First-principles data

delafossite ScCuO2 (R-3m, rhombohedral), As_{Cu}, substituted fraction x = 1/7
functional: HSE06
calculated width of the largest electronic gap close to E_F: 1.283 eV
calculated energy gap between occupied and unoccupied states: 1.233 eV
total spin magnetic moment of the cell: 2 μ_B
experiment: undoped ScCuO2 (3-layer polytype, R-3m): optical gap 3.88 eV (powder, UV-vis absorption spectra)

Ba2SnTe3 (P-3m1)
functional: HSE06
calculated width of the largest electronic gap close to E_F: 1.912 eV
calculated energy gap between occupied and unoccupied states: 1.912 eV

orthorhombic Sr2CaNAs (Imma, orthorhombic), P_{As}, substituted fraction x = 1/8
functional: HSE06
calculated width of the largest electronic gap close to E_F: 1.124 eV
calculated energy gap between occupied and unoccupied states: 1.124 eV

B2 rubidium hydride, neutral V_{Rb}, 32-atom supercell
functional: MN15-L
calculated width of the largest electronic gap close to E_F: 1.959 eV
calculated energy gap between occupied and unoccupied states: 0.000 eV
experiment: undoped RbH (Fm-3m): optical gap 4.91 eV (at an unstated temperature, by optical transmission)